According to DFT-r2SCAN, the titanium silicide TiSi (Cmmm) (ε_biax = +3% in the (001) plane) (remark: without LO-TO splitting) has a top optical phonon of 357 cm⁻¹. Measurements on unstrained SiC (3C (zinc blende), F-43m) find a highest zone-centre phonon of 797.5 cm⁻¹ (292 K, FTIR reflectance). At the DFT-PBE level, 3C-SiC (F-43m) (ε_biax = +2.25% in the (110) plane) (remark: without LO-TO splitting) shows a top optical phonon of 761 cm⁻¹. At the DFT-PBE level, intermetallic NiAl2 (Immm) (remark: without LO-TO splitting) shows a top optical phonon of 440 cm⁻¹. At the PET-MAD-S 1.6 (machine-learned potential) level, the copper zinc sulfide CuZnS2 (P3m1) (ε_biax = +1% in the (0001) plane) (remark: without LO-TO splitting) shows a top optical phonon of 316 cm⁻¹. Experimentally, MgF2 (P42/mnm) has a highest zone-centre phonon of 511.2 cm⁻¹ (rutile, single crystal, 300 K, Raman spectroscopy). According to DFT-PBEsol, rutile MgF2 (remark: without LO-TO splitting) has a top optical phonon of 507 cm⁻¹. At the PET-OMAD-S (machine-learned potential) level, GaAl2PAs2 (I-4m2) (+3% biaxial strain in the (001) plane, other dimensions held) (remark: without LO-TO splitting) shows a top optical phonon of 382 cm⁻¹. At the DFT-r2SCAN level, GaAlAsSb (P3m1) (ε_biax = +1.6% in the (0001) plane) (remark: without LO-TO splitting) shows a top optical phonon of 316 cm⁻¹. At the DFT-r2SCAN level, the scandium indium nitride Sc3InN4 (P4/mmm) (remark: without LO-TO splitting) shows a top optical phonon of 629 cm⁻¹. At the CHGNet 0.3.0 (machine-learned potential) level, ZrNbCN (P4/mmm) (remark: without LO-TO splitting) shows a top optical phonon of 422 cm⁻¹. According to MACE-MPA-0 (machine-learned potential), Mg4SeTe3 (P-4m2) (+0.75% biaxial strain in the (100) plane) (remark: without LO-TO splitting) has a top optical phonon of 273 cm⁻¹. According to PET-OMAD-S (machine-learned potential), intermetallic Zr2Sn3Al3 (P-4m2) (remark: without LO-TO splitting) has a top optical phonon of 265 cm⁻¹. According to PET-OMAD-S+D3(BJ) (machine-learned potential), Ga4TeSeS2 (P3m1) (uniaxially strained by +1% along [1-100]) (remark: without LO-TO splitting) has a top optical phonon of 334 cm⁻¹. According to MACE-MPA-0 (machine-learned potential), Ga2AsBi (P3m1) (remark: without LO-TO splitting) has a top optical phonon of 215 cm⁻¹. According to SevenNet-0 (machine-learned potential), CdSTe4 (Pmn21) (remark: doubtful: it relaxed to a cell whose proportions differ from the given one's by over 8%; without LO-TO splitting) has a top optical phonon of 282 cm⁻¹. At the rigid-ion Morse (force field) level, the calcium zirconium oxide CaZrO3 (P3m1) (+2% biaxial (0001) strain at constant perpendicular cell length) (remark: without LO-TO splitting) shows a top optical phonon of 680 cm⁻¹. According to PET-OMAD-S (machine-learned potential), MgCdSTe (P3m1) (remark: without LO-TO splitting) has a top optical phonon of 341 cm⁻¹.